## Li₃TaSe₄ in I4̄2m
r2SCAN meta-GGA results
average volume per atom: 25 Å^3/atom

## Ti₃Pd₅ in P4/mmm, at a pressure of 15 GPa
vdW-DF3-opt1 results
average volume per atom: 14 Å^3/atom

## In₂MnZnF₆ in Fm3̄m, uniaxial [110] strain of -2%
r2SCAN meta-GGA results
average volume per atom: 14 Å^3/atom

## V₂GaC MAX phase
r2SCAN meta-GGA results
average volume per atom: 12 Å^3/atom

## PtMoSe₃Te in Pm
rev-vdW-DF2 results
average volume per atom: 22 Å^3/atom

## FePO₄ in I4₁/a, at a pressure of 6 GPa
HISS results
average volume per atom: 9 Å^3/atom
experiment: FePO4 (P3121) at ambient pressure: volume 13.94 Å³/atom (diffraction)

## BaIn₆Si₂ in P4/mmm
PET-OMAD-S (machine-learned potential) results
average volume per atom: 25 Å^3/atom

## CoNiCu₃ in Cm
EAM (force field) results
average volume per atom: 12 Å^3/atom